Simulation summary

PET-OMat-S (machine-learned potential) run on Sb2WO6 (Aea2), -2% biaxial strain in the (010) plane (remark: doubtful: it relaxed to a cell whose proportions differ from the given one's by over 8%) finished: mean atomic volume = 14.1 Å³ per atom; vs experiment: unstrained Sb2WO6 (P-1): volume 14.04 Å³/atom (295 K, diffraction)